Experiment gives undoped InSe (P-6m2) a band gap of 1.31 eV (4 K, near-band-edge photoluminescence peak). According to r²SCAN+D3(BJ), Y substituting for In (site 2 of 2) in ε-InSe in P-6m2 (1 in 16) has a calculated largest energy gap near the Fermi level of 0.867 eV and a calculated HOMO-LUMO gap of 0.867 eV.